DFT results

Task: estimate the DFT (PBEsol) result for PbSn2 [P2].
Answer: atomic volume 28.4 Å³ per atom

Task: estimate the SevenNet-l3i5 (machine-learned potential) result for Ba3HfSn2O9 [Cmmm].
Answer: atomic volume 14.7 Å³ per atom

Q: What does DFT (PBE) give for Sc5AlN6 [C2/m] (-1% uniaxial strain along [100])?
A: The atomic volume is 11.0 Å³ per atom.

Task: estimate the PET-OMAD-S (machine-learned potential) result for ZrO2 (zirconium(IV) oxide) [P4_2/nmc] (-0.75% biaxial strain parallel to (110)).
Answer: atomic volume 11.0 Å³ per atom
When unstrained ZrO2 (P42/nmc) is measured, the volume is 11.13 Å³/atom (diffraction).